Computed values

hafnium tin oxide HfSnO4 (Cmmm, no. 65) by r2SCAN+U -> V/N 12 A^3/atom
PtSbTe (P213) by optB86b-vdW -> V/N 24 A^3/atom
MnSiO3 (C2/c, no. 15) by r2SCAN+U -> V/N 12 A^3/atom [experiment: MnSiO3 (P-1): volume = 11.50 Å³/atom (diffraction)]
CdInSbTe (R3m, no. 160) by HSE06+D3 -> V/N 33 A^3/atom
magnesium nickel iridium boride Mg2NiIr5B2 (P4/mbm, no. 127) by r2SCAN -> V/N 13 A^3/atom
zinc beryllium telluride ZnBeTe2 (I-42d, no. 122) by HSE06+D3 -> V/N 24 A^3/atom
TaSbO5 (Cc, no. 9) by r2SCAN+rVV10 -> V/N 12 A^3/atom
calcium zirconium arsenide CaZrAs2 (I41/amd, no. 141) by r2SCAN -> V/N 23 A^3/atom